Calculated properties

formula & symmetry & functional & remark & result & measured \\
\hline
chiolite Na$_{5}$Al$_{3}$F$_{14}$ & - & rev-vdW-DF2 & - & lattice parameter along the a axis 7.031 angstrom; unit-cell parameter c 10.468 angstrom & a = 7, c = 10.39 Å (chiolite, powder, 298 K, X-ray diffraction) \\
marcasite-type OsAs$_{2}$ & - & revTPSS & - & lattice parameter along the a axis 5.426 angstrom; length of lattice vector b 6.198 angstrom; unit-cell parameter c 2.996 angstrom & a = 5.412, b = 6.19, c = 3.013 Å (diffraction, on the paper's own axes) \\
tetragonal TlSe & I4/mcm, no. 140 & optB88-vdW & - & lattice parameter along the a axis 8.119 angstrom; unit-cell parameter c 7.132 angstrom & a = 8.02, c = 7 Å (tetragonal, single crystal, X-ray diffraction) \\
o-Ni$_{4}$B$_{3}$ & - & BLYP & - & lattice parameter along the a axis 12.161 angstrom; length of lattice vector b 3.024 angstrom; unit-cell parameter c 6.704 angstrom & a = 11.954, b = 2.982, c = 6.568 Å (diffraction, on the paper's own axes) \\
TmAu2 & I4/mmm & DFT (PBEsol) & - & lattice parameter along the a axis 3.634 angstrom; unit-cell parameter c 8.847 angstrom & a = 3.648, c = 8.9 Å (MoSi2 type) \\
monoclinic NaSb & P2$_{1}$/c, no. 14 & MS2 & - & lattice parameter along the a axis 6.779 angstrom; length of lattice vector b 6.300 angstrom; unit-cell parameter c 12.459 angstrom; angle between the a and c axes 117.99 degrees & a = 6.8, b = 6.34, c = 12.48 Å (experimental cell quoted from Crystal Structures 1, on the paper's own axes) \\
orthorhombic Ba$_{3}$Dy$_{2}$P$_{4}$S$_{16}$ & Pbcn, no. 60 & DFT (PBEsol) & - & lattice parameter along the a axis 18.906 angstrom; length of lattice vector b 10.192 angstrom; unit-cell parameter c 12.505 angstrom & a = 19.112, b = 10.265, c = 12.602 Å (293 K, diffraction, on the paper's own axes) \\
Cu3SbSe4 & I-42m & r2SCAN+D3 & - & lattice parameter along the a axis 5.629 angstrom; unit-cell parameter c 11.214 angstrom & a = 5.649, c = 11.243 Å (tetragonal permingeatite, ceramic, XRD) \\
monoclinic K$_{6}$Yb$_{3}$P$_{5}$S$_{20}$ & C2/c, no. 15 & r2SCAN+D4 & - & lattice parameter along the a axis 27.134 angstrom; length of lattice vector b 12.579 angstrom; unit-cell parameter c 25.234 angstrom; angle between the a and c axes 118.23 degrees & - \\
cubic DyNiSb & F$\bar{4}$3m, no. 216 & DFT (PBEsol) & - & lattice parameter along the a axis 6.257 angstrom & a = 6.298 Å (MgAgAs type (half-Heusler)) \\
β-brass (CuZn) & Pm$\bar{3}$m, no. 221 & PBE0 & - & lattice parameter along the a axis 2.959 angstrom & a = 2.94 Å (β-brass, CsCl type, 298 K) \\
Tl2BiP2S7 & C2/c & r2SCANh & - & lattice parameter along the a axis 23.291 angstrom; length of lattice vector b 6.759 angstrom; unit-cell parameter c 18.896 angstrom; angle between the a and c axes 120.66 degrees & - \\
MnP-type PdGe & Pnma, no. 62 & rev-vdW-DF2 & - & lattice parameter along the a axis 5.811 angstrom; length of lattice vector b 3.577 angstrom; unit-cell parameter c 6.275 angstrom & a = 5.8, b = 3.5 Å (powder, X-ray diffraction, on the paper's own axes) \\
monoclinic KEuPSe$_{4}$ & P2$_{1}$/m, no. 11 & HSEsol & - & lattice parameter along the a axis 6.838 angstrom; length of lattice vector b 6.962 angstrom; unit-cell parameter c 8.997 angstrom; angle between the a and c axes 107.19 degrees & a = 6.847, b = 6.952, c = 9.044 Å (crystal structure refinement, on the paper's own axes) \\
chalcopyrite LiGaTe$_{2}$ & - & PBE+D3 & - & lattice parameter along the a axis 6.259 angstrom; unit-cell parameter c 11.809 angstrom & a = 6.338, c = 11.701 Å (chalcopyrite, 300 K, powder XRD) \\
orthorhombic LaScO$_{3}$ & Pnma, no. 62 & BLYP & - & lattice parameter along the a axis 5.903 angstrom; length of lattice vector b 8.229 angstrom; unit-cell parameter c 5.751 angstrom & a = 5.791, b = 8.095, c = 5.68 Å (diffraction, on the paper's own axes) \\
tetragonal RhSn$_{2}$ & I4/mcm, no. 140 & DFT (PBEsol) & - & lattice parameter along the a axis 6.402 angstrom; unit-cell parameter c 5.670 angstrom & a = 6.398, c = 5.643 Å (CuAl2 type, quenched from above 500 C) \\
α-Li$_{2}$IrO$_{3}$ & - & HSE06+D3 & - & lattice parameter along the a axis 5.024 angstrom; length of lattice vector b 8.703 angstrom; unit-cell parameter c 5.014 angstrom; angle between the a and c axes 109.39 degrees & a = 5.17, b = 8.937, c = 5.123 Å (powder XRD, on the paper's own axes) \\
zincblende CuCl & - & revTPSS & - & lattice parameter along the a axis 5.370 angstrom & a = 5.41 Å (zincblende (B3), 298 K) \\
C15 CaAl2 & Fd-3m & LAK & - & lattice parameter along the a axis 7.964 angstrom & a = 8.02 Å (C15 Laves) \\
Na2B8O13 & P21/c & hybrid DFT (HSE06) & - & lattice parameter along the a axis 8.529 angstrom; length of lattice vector b 17.913 angstrom; angle between the a and c axes 94.72 degrees & - \\
orthorhombic Ba$_{8}$Sn$_{4}$S$_{15}$ & Pca2$_{1}$, no. 29 & r2SCAN+D3 & - & lattice parameter along the a axis 28.725 angstrom; length of lattice vector b 8.516 angstrom; unit-cell parameter c 25.436 angstrom & - \\
monoclinic KInSe$_{2}$ & C2/c, no. 15 & revPBE+D3 & it relaxed far from the starting structure & lattice parameter along the a axis 11.395 angstrom; length of lattice vector b 11.414 angstrom; unit-cell parameter c 15.078 angstrom; angle between the a and c axes 95.00 degrees & - \\
tetragonal ThOS & P4/nmm, no. 129 & vdW-DF-cx & - & lattice parameter along the a axis 3.948 angstrom; unit-cell parameter c 6.727 angstrom & a = 3.963, c = 6.747 Å (tetragonal) \\